First-principles data

- MnO2 (manganese dioxide) (Pnnm, no. 58): LDA DOS near E_F (about ±0.2 eV) 0.251 states/eV per atom, maximum spin magnetic moment on a single atom 2.572 Bohr magnetons [experiment: MnO2 (rutile, P42/mnm): ordered moment 2.34 μB (for Mn, neutron scattering)]
- FeIrMnGa (F-43m, no. 216): HSE12s DOS near E_F (about ±0.2 eV) 0.450 states/eV per atom, degree of spin polarisation around E_F -44.60 %, maximum spin magnetic moment on a single atom 4.389 Bohr magnetons
- Pd7Pb (Fm-3m), at 4 GPa: r2SCAN+SOC DOS near E_F (about ±0.2 eV) 1.109 states/eV per atom
- Cd6LaSc (P4/mmm, no. 123), -1.6% (001) biaxial strain: r2SCAN DOS near E_F (about ±0.2 eV) 0.339 states/eV per atom, E_strain 1.904 meV per atom, mean in-plane stress σ_∥ (positive = tensile) -1.060 GPa
- FePtAgCu (I-4m2): vdW-DF2 DOS near E_F (about ±0.2 eV) 0.828 states/eV per atom, mean Fermi velocity ⟨v_F⟩ 2.625 10⁵ m/s, degree of spin polarisation around E_F -66.12 %, maximum spin magnetic moment on a single atom 3.009 Bohr magnetons
- HfTaS2Se2 (P-3m1, no. 164): r2SCAN+rVV10 DOS near E_F (about ±0.2 eV) 0.397 states/eV per atom, modulus of rigidity (Hill average) 28.28 GPa, aggregate Young's modulus Y (VRH) 68.71 GPa, c11 145.9 GPa, c12 30.52 GPa, c13 9.19 GPa
- MnFe4Pd2Ni (P4/mmm, no. 123), +1.2% [100] uniaxial strain: PBEsol DOS near E_F (about ±0.2 eV) 0.833 states/eV per atom, degree of spin polarisation around E_F -11.58 %, maximum spin magnetic moment on a single atom 2.924 Bohr magnetons, E_strain 1.140 meV per atom, uniaxial stress (tension positive) 2.631 GPa
- CeLaCd3Pb3 (P-4m2, no. 115): PBEsol DOS near E_F (about ±0.2 eV) 1.287 states/eV per atom
- CoCuAl2 (Cmme, no. 67): PBEsol DOS near E_F (about ±0.2 eV) 0.115 states/eV per atom, modulus of rigidity (Hill average) 93.89 GPa, aggregate Young's modulus Y (VRH) 235.7 GPa, Poisson's ratio from the Hill-averaged bulk and shear moduli 0.255, longitudinal sound velocity v_l (polycrystalline) 6.873 km/s, aggregate shear-wave velocity V_S 3.942 km/s
- TiNbSb (P4/nmm, no. 129): r2SCAN+SOC DOS near E_F (about ±0.2 eV) 0.508 states/eV per atom
- HfCr3C2N2 (R-3m): PBEsol (remark: not the ground state) DOS near E_F (about ±0.2 eV) 0.847 states/eV per atom, modulus of rigidity (Hill average) 101.3 GPa, aggregate Young's modulus Y (VRH) 260.8 GPa, c11 375.5 GPa, c12 135.4 GPa, c13 110.9 GPa
- Zr2Ru3IrSi2Ge (Amm2, no. 38): vdW-DF2 DOS near E_F (about ±0.2 eV) 0.531 states/eV per atom
- Ba4Pt (Pm-3m, no. 221), -0.75% (001) biaxial strain: r2SCAN-L DOS near E_F (about ±0.2 eV) 0.785 states/eV per atom
- MnRh2Se4 (C2/m, no. 12), constrained to the CoRh2Se4 lattice: PBEsol DOS near E_F (about ±0.2 eV) 0.589 states/eV per atom, degree of spin polarisation around E_F -7.06 %, maximum spin magnetic moment on a single atom 2.460 Bohr magnetons
- LaRhNiSnSb (P4/nmm, no. 129): PBEsol DOS near E_F (about ±0.2 eV) 0.632 states/eV per atom
- Y5NiSe4 (I4/m, no. 87), +0.8% (001) biaxial strain: r2SCAN DOS near E_F (about ±0.2 eV) 0.690 states/eV per atom, E_strain 1.608 meV per atom, mean in-plane stress σ_∥ (positive = tensile) 1.265 GPa